Simulation summary

Ti3WC4 (space group R-3m), +1% isotropic strain within the (0001) plane | PBEsol | cell volume per atom 10 Å3/atom
ordered Sc1.5Ga0.5YN3 (space group R3), at the lattice parameters of Sc3In2GaN6 | PBE | frequency of the lowest Γ-point optical mode (negative values denote imaginary frequencies) 116.2 cm⁻¹ | average high-frequency dielectric constant 6.474 | static refractive index n(0) averaged over directions 2.544 | birefringence Δn (ne − no) 0.078
Co7Ti4Ge6 (space group Im-3m), pressurized to 6 GPa | PBEsol | length of lattice vector a 7.487 Å | volumetric mass density 8.228 g/cm^3 | ⟨dNN⟩ 2.411 Å | shortest Ti–neighbor distance in the first coordination shell 2.647 Å | largest Ti–ligand distance in the first coordination shell 2.687 Å | relative volume change -2.857 %
zinc-blende mercury(II) telluride | PBE | cell volume per atom 37 Å3/atom; vs experiment: volume = 33.50 Å³/atom (diffraction)
TiWO5 (space group I4mm) | LDA (remark: doubtful) | hole effective mass (harmonic mean over directions) 1.384 mₑ
InMo3Se3 (space group P63/m) | LDA | formation energy -0.4 eV atom⁻¹
NbHfSi4 (space group F222) | LDA | electronic density of states near the Fermi level (within about 0.2 eV) 0.229 states/eV per atom
SnCuIn3 (space group Cm) | PBE | cell volume per atom 24 Å3/atom
VHfO4 (space group Pc) | PBEsol | length of lattice vector a 5.522 Å | b lattice parameter 4.691 Å | cell length c 5.541 Å | volumetric mass density 7.399 g/cm^3 | ⟨dNN⟩ 1.937 Å | interaxial angle β in the conventional cell 113.4 degrees
IrPtSi4 (space group R-3m), at 2 GPa | PBEsol | cell volume per atom 15 Å3/atom
TaGeSi (space group P3212) | PBEsol | formation energy -0.4 eV atom⁻¹
Mo2W2Ta (space group Cm) | PBEsol | length of lattice vector a 10.02 Å | b lattice parameter 3.165 Å | cell length c 7.084 Å | volumetric mass density 15.48 g/cm^3 | ⟨dNN⟩ 2.729 Å | interaxial angle β in the conventional cell 135.0 degrees
SnAu (space group Pnma) | WC | electronic density of states near the Fermi level (within about 0.2 eV) 0.420 states/eV per atom
Al5In2PAs6 (space group Cm), strained +5.4% in shear between [100] and [010] | r2SCAN | average electron effective mass 0.35 mₑ
ZrMo2O8 (space group C2/c), +3% biaxial strain in the (010) plane, other dimensions held | HSE06@PBE | calculated Eg 4.5 eV
In5N2P2As (space group I-4m2), -1% biaxial strain in the (001) plane | PET-OMAD-S (machine-learned potential) | elastic strain energy 1.383 meV atom⁻¹ | mean biaxial stress (tension positive) -1.046 GPa
HfZr4O10 (space group R-3m), at 20 GPa | PBEsol | hole effective mass (harmonic mean over directions) 0.702 mₑ
ordered Cd0.5Hg0.5Br2 (space group P-4m2) | HSE06 | calculated Eg 2.6 eV
CuSbCl4 (space group C2/m) | PBE | calculated Eg 0.6 eV
Ba3Ti2SnO9 (space group Cmmm), -1.2% uniaxial strain along [100] | PBE | cell volume per atom 13 Å3/atom
GaScYN3 (space group P3m1) | PBE | bulk elastic modulus 179 GPa
Li2O (space group Fm-3m), -2% biaxial strain in the (111) plane | LAK (remark: doubtful: the cell isn't fully relaxed) | cell volume per atom 8 Å3/atom; vs experiment: unstrained Li2O (Fm-3m): volume = 8.26 Å³/atom (diffraction)
ZrHf2Sr3O9 (space group P4/mmm) | r2SCAN | calculated Eg 4.1 eV
Bi2Y (space group Cmce), strained +3.6% in shear between [001] and [100] | PBEsol | electronic density of states near the Fermi level (within about 0.4 eV) 0.431 states/eV per atom | elastic strain energy 0.811 meV atom⁻¹ | shear stress σs 0.106 GPa